Calculated properties

Task: estimate the PET-MAD-S 1.6 (machine-learned potential) result for MgAgGaTe3 (space group Cm).
Answer: shear modulus (Hill average) 14.65 GPa, Young's modulus (Hill average) 39.30 GPa, Poisson's ratio (Hill average) 0.341, longitudinal speed of sound in a polycrystal 3.454 km/s, transverse speed of sound in a polycrystal 1.696 km/s and elastic Debye temperature 179.0 K

Task: estimate the HSEsol result for CoAuAg2 (space group R3m) (cell parameters taken from PtAuAg2).
Answer: magnetic moment 0.49 μB per atom

Task: estimate the rVV10 result for Nb2Se (space group P4/nmm).
Answer: volume 19.8 Å³ per atom
In experiments on Nb2Se (C2/m), the volume is 18.51 Å³/atom (diffraction).

Q: What does PET-MAD-S 1.6 (machine-learned potential) give for RuPt3Cu2Al6 (space group I4mm)?
A: The shear modulus (Hill average) is 58.17 GPa, the Young's modulus (Hill average) is 153.8 GPa, the highest zone-centre vibration of the computed cell is 364.5 cm⁻¹, the Poisson's ratio (Hill average) is 0.322, the longitudinal speed of sound in a polycrystal is 4.757 km/s and the transverse speed of sound in a polycrystal is 2.437 km/s.

Q: What does HSE06 hybrid DFT give for RbAgZnO2 (space group I4mm)?
A: The volume is 19.3 Å³ per atom.

Q: What does SOGGA give for Sc2PbTiO6 (space group R3)?
A: The electron effective mass is 2.95 electron masses.

Task: estimate the r2SCAN meta-GGA result for BaLaMg2 (space group P4/mmm).
Answer: elastic constant C13 20.27 GPa, elastic constant C33 30.99 GPa, elastic constant C44 26.17 GPa, Poisson's ratio (Hill average) 0.253, longitudinal speed of sound in a polycrystal 3.433 km/s and transverse speed of sound in a polycrystal 1.973 km/s

Q: What does PET-OMat-S (machine-learned potential) give for CdAlSbSe (space group R3m) (remark: without LO-TO splitting)?
A: The highest zone-center phonon is 330 cm⁻¹.

Task: estimate the GGA-PBEsol result for Lu2Ir3Ga (space group R-3m).
Answer: lowest optical phonon at the zone centre (negative if imaginary) 44.20 cm⁻¹, resistivity from phonons at 300 K (in the basal plane) 51.82 μΩ cm, resistivity from phonons at 300 K (along c) 19.01 μΩ cm, electron-phonon coupling constant λ 0.509 and electrons' mean free path at 300 K 4.294 nm

Q: What does HSEsol give for CaYCu2Ge2 (space group P-3m1)?
A: The density of states within about 0.2 eV of the Fermi level is 0.382 states/eV per atom, the shear modulus (Hill average) is 50.10 GPa, the Young's modulus (Hill average) is 122.8 GPa, the elastic constant C11 is 180.6 GPa, the elastic constant C12 is 33.92 GPa and the elastic constant C13 is 50.78 GPa.

Task: estimate the r2SCAN meta-GGA result for NbNiGe (space group P4/nmm).
Answer: density of states within about 0.4 eV of the Fermi level 0.707 states/eV per atom and highest zone-centre vibration of the computed cell 304.4 cm⁻¹

Q: What does HSE06 hybrid DFT give for KLiSnS2 (space group C2/m) (4 GPa)?
A: The computed smallest direct gap is 2.614 eV.

Q: What does r2SCAN meta-GGA give for B2Ga2Al3Sb7 (space group R3m)?
A: The volume is 26.1 Å³ per atom.

Q: What does r2SCAN+SOC give for LaInS3 (space group Pnma)?
A: The volume is 23.6 Å³ per atom.

Task: estimate the MACE-MPA-0 (machine-learned potential) result for PbMgSnSe3 (space group Imm2).
Answer: formation energy -0.71 eV per atom

Task: estimate the SevenNet-l3i5 (machine-learned potential) result for Mn2Al2SiGe (space group Imma).
Answer: volume 14.5 Å³ per atom

Q: What does GGA-PBEsol give for La2CuZnAl6 (space group P4mm)?
A: The lowest optical phonon at the zone centre (negative if imaginary) is 84.72 cm⁻¹, the resistivity from phonons at 300 K (in the basal plane) is 13.84 μΩ cm, the resistivity from phonons at 300 K (along c) is 36.24 μΩ cm, the electron-phonon coupling constant λ is 0.174 and the electrons' mean free path at 300 K is 18.99 nm.

Q: What does GGA-PBEsol give for TiMoCN (space group P31m)?
A: The bulk modulus is 272 GPa.

Task: estimate the PET-OMat-S (machine-learned potential) result for NaGeP (space group R3m).
Answer: elastic constant C44 14.59 GPa, Poisson's ratio (Hill average) 0.232, longitudinal speed of sound in a polycrystal 4.735 km/s, transverse speed of sound in a polycrystal 2.796 km/s and elastic Debye temperature 328.0 K

Q: What does GGA-PBEsol give for Ta4W2Ru3 (space group P-3m1)?
A: The phonon-limited resistivity at 300 K is 57.4 μΩ cm.

Q: What does MACE-MPA-0 (machine-learned potential) give for Cs3ClBr2 (space group P-3m1)?
A: The shear modulus (Hill average) is 4.85 GPa, the Young's modulus (Hill average) is 12.72 GPa, the elastic constant C11 is 17.66 GPa, the elastic constant C12 is 7.37 GPa, the elastic constant C13 is 9.05 GPa and the elastic constant C33 is 15.13 GPa.

Task: estimate the HSE06 hybrid DFT result for Pt4Ge4TeS3 (space group R3).
Answer: computed band gap 1.02 eV

Q: What does HSE06 hybrid DFT give for FrMnCl3 (space group P63/mmc) (remark: not the ground state)?
A: The computed band gap is 4.38 eV.

Task: estimate the HSE06 hybrid DFT result for RuRhPtAl3 (space group Amm2) (under biaxial strain of +3% in the (001) plane).
Answer: volume 13.9 Å³ per atom